DFT-PBEsol predicts that CoNiO₆Zr₂ in R3 (remark: doubtful: the gap is so narrow that the bands may be inverted) has a hole effective mass (harmonic mean over directions) of 6.176 mₑ.

CHGNet 0.3.0 (machine-learned potential) predicts that InMo₃Se₃(0001) in P6₃/m (6.7-Å-thick slab) has a surface energy γ of 0.58 J/m².

PW91 gives ordered Mg₀.₂₅Zn₀.₇₅O in P3m1 a theoretical maximum bandgap in the neighbourhood of the Fermi energy of 1.381 eV and a theoretical highest occupied to lowest unoccupied eigenvalue gap of 1.381 eV. Experiment gives Mg0.25Zn0.75O (alloy, P63mc) a band gap of 3.83 eV (film, optical absorption).

DFT-PBEsol gives the (010) surface of NiCu5 in C2/m (5.4 Å film) an E_vac − E_F of 4.84 eV.

PET-MAD-S 1.6 (machine-learned potential) predicts that ordered Sn₀.₅Si₀.₅O₂(010) in Cmmm (13.0-Å-thick slab) has a surface energy γ of 1.36 J/m².

DFT-PBEsol gives Sn2SiGeO8 in Pmmm an average distance from Si to its 6 nearest neighbors of 1.882 Å.

PET-OMat-S (machine-learned potential) predicts that the (100) surface of GaAlP2 in P-4m2 (17.5 Å film) has a surface energy γ of 0.82 J/m².

rSCAN gives the (11-20) surface of SrGaSiH in P3m1 (8.4 Å film) an E_vac − E_VBM of 4.09 eV.

DFT-PBE predicts that C₃Hf₄N in Pm3̄m (remark: doubtful) has an enthalpy of mixing ΔH_mix from the Fm3̄m end members HfC and HfN of -57.11 meV per atom.

DFT-PBE predicts that As substituting for Si in C54 titanium disilicide in Fddd (biaxial ε_∥ = +1% on (001), doping level 1/24) has a ΔE_sub of -0.02 eV.

SevenNet-0 (machine-learned potential) gives a neutral Mo monovacancy (next to 6 Se) in ordered MoS₀.₅Se₁.₅ in P3m1 (vs. pure elements, 24 atoms/cell) (remark: doubtful: it includes the strain energy of another functional's geometry) an E_form of 3.49 eV.

DFT-r2SCAN predicts that the (100) surface of TaNb3N4 in Imm2 (7.4 Å film) has an E_vac − E_F of 3.99 eV.

PBE+D3 predicts that rock-salt cesium fluoride(110) in Fm3̄m (12.8-Å-thick slab) has a surface energy γ of 0.46 J/m².

PBE+D3 gives an atomically thin sheet of ordered In₀.₅Ga₀.₅S in R3m (2-layer-thick film) a theoretical smallest direct gap of 1.508 eV.

PET-OMat-S+D3(BJ) (machine-learned potential) gives ordered In₀.₆Al₀.₄P₀.₈Sb₀.₂ in Cm (remark: without LO-TO splitting) a highest-frequency Γ mode without LO–TO splitting of 426 1/cm.

DFT-PBEsol predicts that a neutral As monovacancy (site 1 of 6) in Al₂As₃Ga in Cm (vs. pure elements, 36 atoms/cell) has an E_form of 3.68 eV.

DFT-HSE06 gives an atomically thin sheet of InSbSeTe₂ in R3m (1L) (remark: doubtful) an E_vac − E_VBM of 4.79 eV.

DFT-PBE gives a neutral C interstitial in alpha-Ta2C in P-3m1 (under -1.5% of biaxial strain in the (0001) plane, 27-atom cell) an electronic DOS in a window of about ±0.4 eV centered on the Fermi energy of 0.269 states/eV per atom.

PBE0@PBE predicts that an atomically thin sheet of ordered Sn₀.₅Ge₀.₅S₂ in P2/m (1L) has an EA of 4.98 eV.

DFT-r2SCAN predicts that Al2Ga2PSb3 in Amm2 (remark: doubtful: it includes the strain energy of another functional's geometry) has a heat of formation of -0.27 eV/atom.

DFT (LDA) predicts that B substituting for N (site 2 of 2) in HfNW in P31m (1 in every 9 substituted) has an electronic DOS in a window of about ±0.4 eV centered on the Fermi energy of 0.322 states/eV per atom.

DFT-PBE predicts that Bi substituting for Ge in GeSi4C in P3m1 (under -2% of biaxial strain in the (0001) plane (on the ordered crystal's own axes), 1 in 4) (remark: doubtful: it includes the strain energy of another functional's geometry) has a ΔE_sub of 2.30 eV.

WC gives the (100) surface of TaWGe4 in Cmmm (9.4 Å film) an electronic DOS in a window of about ±0.2 eV centered on the Fermi energy of 0.620 states/eV per atom.

DFT-PBE gives ordered Mg₀.₅Zn₀.₅O(100) in C2/m (6.4-Å-thick slab) an EA of 3.12 eV.

WC predicts that ordered W₀.₅Mo₀.₅(110) in P4/mmm (9.0-Å-thick slab) (remark: doubtful: it includes the strain energy of another functional's geometry) has a surface energy γ of 3.45 J/m².

DFT (LDA) gives S substituting for Br in a sheet of NiBr2 (1 in 24) (remark: doubtful: it includes the strain energy of another functional's geometry) a ΔE_sub of 1.04 eV.

DFT-PBE gives CGe₃Si₃Sn(010) in Cm (5.8-Å-thick slab) (remark: doubtful: it includes the strain energy of another functional's geometry) a surface energy γ of 0.94 J/m².

DFT-PBE predicts that a neutral O vacancy (next to 1 Hf, 1 O and 2 Si) in HfTiSi2O8 in Cmmm (24-atom cell, from the pure elements) has an E_form of 4.52 eV.

DFT-PBE predicts that the (110) surface of B2 CoAl in Pm-3m (12.1 Å film) has an E_vac − E_F of 4.85 eV.

DFT-PBEsol gives fcc hafnium(110) (18.7-Å-thick slab) an E_vac − E_F of 3.40 eV. As measured, Hf (P63/mmc) has a work function of 3.9 eV (commercially pure, 0.2-3% Zr).

DFT-PBEsol gives AlRhTh(101̄0) in P6̄2m (18.4-Å-thick slab) a surface energy γ of 1.66 J/m².

DFT-PBEsol predicts that the (001) surface of strontianite (SrCO3) in Pnma (12.6 Å film) (remark: doubtful) has a theoretical smallest direct gap of 3.763 eV.